Computed values

Formula & Space group & Case & Theory & Volume [Å³/atom] & experiment \\
\hline
NbTaO4 & C2/m & - & HSE06 & 13 & - \\
Sc17Cu18BiO36 & P-3m1 & - & r2SCANh & 13 & - \\
MgCs2Br4 & I4/mmm & - & r2SCAN & 37 & - \\
V2NiO6 & P-1 & - & HSE06 & 11 & volume 10.88 Å³/atom (diffraction) \\
Bi2Ga4O9 & Pbam & - & PBEsol & 13 & volume 11.97 Å³/atom (293 K, diffraction) \\
Cu2O & P42/mnm & - & r2SCAN & 11 & Cu2O (Pn-3m): volume 12.96 Å³/atom (diffraction) \\
Ag8RhGe8Si7P24 & Cm & - & r2SCAN & 20 & - \\
Co9Hf2Tb & R-3m & - & r2SCAN & 14 & - \\
CuCaO2 & P4/mmm & - & r2SCAN & 12 & - \\
Ta15PdAg16O48 & R-3 & - & r2SCAN & 12 & - \\
Tb3SnTe2 & C2/c & - & r2SCAN+rVV10 & 29 & - \\
tetragonal double perovskite WCaSr2O6 & - & - & r2SCAN+rVV10 & 14 & WCaSr2O6 (P21/c): volume 13.84 Å³/atom (293 K, diffraction) \\
Al2RbGe2 & P-3m1 & - & r2SCAN & 26 & - \\
TiRaO3 & R3m & - & r2SCAN+rVV10 & 14 & - \\
ZrMgN2 & P63/mmc & - & r2SCAN & 11 & - \\
In2ScSe4 & R-3m & - & optB86b-vdW & 28 & - \\
Al3FeMn2 & C2/m & spin polarization neglected & r2SCAN & 12 & - \\
IrHf5Sb2 & I4/mcm & - & r2SCAN & 21 & - \\
Sr3Sn5 & Cmcm & - & BEEF-vdW & 33 & volume 30.90 Å³/atom (diffraction) \\
Li7Mo12S16 & P1 & - & r2SCAN & 17 & - \\
OsBa3N3 & P63/m & - & r2SCAN & 23 & - \\
zinc blende ZnS & - & - & HSE06 & 20 & volume 19.78 Å³/atom (diffraction) \\
Pt6Mg2B & P4/mmm & - & revTPSS & 15 & - \\
BiLaO2Br2 & Cm & spin polarization neglected & r2SCAN+rVV10 & 21 & - \\
S8O & Pca21 & - & r2SCAN+rVV10 & 23 & volume 23.66 Å³/atom (diffraction) \\
ZnBa2Se3 & Pnma & - & r2SCAN+rVV10 & 30 & - \\
ScY3O6 & Ia-3 & - & r2SCAN & 14 & - \\
Cr6O11 & P-1 & - & r2SCAN+U & 10 & - \\
MgPTe3 & C2/m & - & r2SCAN+rVV10 & 31 & - \\
Cu2MoO5 & C2/m & - & r2SCAN & 13 & - \\
ScY2N3 & P-3m1 & - & HSE06 & 13 & - \\
SrAcRh & R-3m & - & rev-vdW-DF2 & 36 & - \\